Computed values

Compound	Case	experiment	Functional	Volume [Å³ per atom]
andalusite (Al2SiO5)	+3% strain applied along the [001] axis	unstrained Al2SiO5 (Pnnm): volume = 10.69 Å³/atom (diffraction)	MACE-MPA-0+D3(BJ) (machine-learned potential)	11